Simulation summary

Cu6 Sn1 (R-3m) was studied in PET-OMat-S (machine-learned potential), where its C11 equals 201.8 GPa, its C12 equals 94.25 GPa, its C13 equals 80.32 GPa, its C33 equals 173.4 GPa and its C44 equals 26.28 GPa. Within PBEsol, ordered Cs2SeTe0.5S1.5 (P1) (P1 atomic arrangement with 75% mixed pairs) (remark: doubtful: a label or description may not fit the structure that was computed) is found to have a calculated electronic band gap of 0.8 eV. C2H12B2N2 (P21/c) was studied in LDA (remark: doubtful: it includes the strain energy of another functional's geometry), where its formation energy equals -0.4 eV/atom. Within PBEsol, In1 Mn1 Pd6 (Cmcm) is found to have a mass density of 11.15 g cm⁻³, an average nearest-neighbor distance ⟨dNN⟩ of 2.747 Å, a lattice constant a of 5.581 Å, a b of 15.48 Å and a c-axis lattice parameter of 5.571 Å. SnClI (Pnma) was studied in optB88-vdW, where its volume equals 30 Å³ per atom. Experiment gives unstrained Ni0.5Pt0.5 (alloy, Fm-3m) a saturation moment per atom of 0.22 μB (average moment per atom). Within LDA, CuAu-type NiPt (under +3% shear between [001] and [100]) is found to have a magnetic moment per atom of 0.3 Bohr magnetons per atom. Cs1 H6 I1 (R-3m) was studied in r2SCAN, where its hole conductivity effective mass (directional harmonic mean) equals 0.524 m_e and its median optical excitation energy equals 4.087 eV. MnCo2Ni9 (P4/mmm) (at 4 GPa) was studied in WC (remark: doubtful), where its electronic DOS in a window of about ±0.4 eV centered on the Fermi energy equals 1.225 states/eV per atom.